Compound, Symmetry, System, Theory, Volume [Å³ per atom], lab value
Ni₂GeSi, P2₁/m, -, PBE, 13.0, -
In₂SeS, P6̄m2, P6̄m2 atomic arrangement with 0% mixed pairs, PBE+D3(BJ), 27.7, -
Y₃Au₃Sb₄, I4̄3d, (001) in-plane biaxial strain of -2.4%, PET-MAD-S 1.6 (machine-learned potential), 23.7, unstrained Y3Au3Sb4 (I-43d): volume 23.66 Å³/atom (diffraction)
HfZr₃S₈, P1, -, PBE, 20.8, -